Calculated properties

compound  space group  system  functional  remark  average volume per atom [A^3/atom]  measured
dizirconium carbide (Zr₂C)  P3̄m1  -  OFR2  -  17.1  -
Ta₂Mn₃Al  Cmmm  -2.4% (001) biaxial strain  MACE-MPA-0 (machine-learned potential)  -  13.5  -
CaTiGe₂O₇  C2  -1% (001) biaxial strain  DFT-HSE06  -  12.3  -
Pb₃CdSe₂Te₂  R3̄m  -0.75% (112̄0) biaxial strain  DFT-r2SCAN  -  30.1  -
Mg3YLu2Pd2Au  Amm2  -  PET-OMat-S (machine-learned potential)  -  21.6  -
Co₂CuAl  P4/mmm  -  mBEEF  doubtful  11.3  -
MgCd₆S₇  R3m  +0.75% (0001) biaxial strain  DFT-r2SCAN  -  25.2  -
FeRh₂In  P4/mmm  -  PET-OMat-S (machine-learned potential)  -  15.2  -
K7NaO4  Imm2  -  MACE-MPA-0 (machine-learned potential)  -  25.4  -
Cd₂Zn₄SeTe₅  P3m1  -  DFT-PBEsol  -  28.8  -
NaLiV2Se3S  C2/m  +1.5% biaxial strain in the (001) plane  DFT-r2SCAN  -  17.7  -
Ta2Se3  P21/m  -1.5% biaxial strain in the (100) plane  HISS  -  19.5  -
HfV3C3Si  R3m  -  DFT-HSE06  -  11.0  -
NiAs-type NbS  P63/mmc  -1.5% uniaxial strain along [11-20]  DFT-r2SCAN  -  15.5  unstrained NbS (P63/mmc): volume 15.42 Å³/atom (diffraction)
germania (GeO₂)  Ama2  -  DFT-r2SCAN  -  16.3  GeO2 (P42/mnm): volume 9.21 Å³/atom (diffraction)
Hf3SiC  Cmcm  -  PET-OMAD-S (machine-learned potential)  -  16.1  -